CuInCl$_{4}$ (C2/m, No. 12) by LDA → electron effective mass m* 0.50 mₑ
TiWC (P3m1, No. 156), pressurized to 5 GPa by r2SCAN → average DOS within approximately ±0.2 eV of the Fermi level 0.236 states/eV per atom, average v$_{F}$ 2.374 10⁵ m/s
BaSrZr2O6 (Amm2), +3% biaxial strain in the (010) plane by rigid-ion Morse (force field) (remark: doubtful) → strain energy 25.50 meV/atom, average in-plane normal stress (+ tensile, − compressive) 8.879 GPa
Cu$_{2}$NiSe$_{3}$ (P-6m2, No. 187) by HSEsol → computed energy gap 0.00 eV
Ti$_{5}$C$_{2}$N$_{3}$ (I4/mmm, No. 139) by MACE-MPA-0 (machine-learned potential) → lowest Γ-point phonon frequency excluding acoustic modes (imaginary reported as negative) 153.2 cm-1
ordered ZnS$_{0.5}$Se$_{0.5}$ (P3m1, No. 156) by PBEsol → volume 20.8 Å³/atom
ordered Mg$_{0.5}$Zn$_{0.5}$F$_{2}$ (Cmmm, No. 65), +0.8% uniaxial deformation along [010] by HSE06@PBE → computed energy gap 7.71 eV
ordered PtGe$_{0.5}$Si$_{0.5}$ (Pmma, No. 51), -2% (001) biaxial strain by PBEsol (remark: doubtful) → strain energy 11.31 meV/atom
MnS (manganese sulfide) (R-3m, No. 166), +1.6% uniaxial deformation along [0001] by MACE-MPA-0 (machine-learned potential) → volume 16.9 Å³/atom [lab value: unstrained MnS (F-43m): volume 21.95 Å³/atom (diffraction)]
ordered Hg$_{0.5}$Zn$_{0.5}$S$_{0.5}$Te$_{0.5}$ (R3m, No. 160) by r2SCAN → formation enthalpy -0.36 eV atom⁻¹
NbPCl (P3m1, No. 156) by LDA → average DOS within approximately ±0.2 eV of the Fermi level 0.772 states/eV per atom, average v$_{F}$ 3.184 10⁵ m/s
InAl7P8 (R3m) by PBE+D3 → formation enthalpy -0.58 eV atom⁻¹
wurtzite zinc sulfide by PBE (remark: without LO-TO splitting) → ω$_{max}$(Γ) 322 cm-1 [lab value: ZnS (F-43m): highest zone-centre phonon 277 cm⁻¹ (Raman scattering at room temperature)]
NbSe$_{2}$F (Amm2, No. 38), pressurized to 8 GPa by PBE → volume 24.2 Å³/atom
HfReS$_{2}$Se$_{2}$ (P-6m2, No. 187), +1.2% (0001) biaxial strain by LDA → average DOS within approximately ±0.2 eV of the Fermi level 0.400 states/eV per atom
Zn2SnGeO6 (R3), +0.8% biaxial strain in the (0001) plane by MACE-MPA-0 (machine-learned potential) → volume 10.9 Å³/atom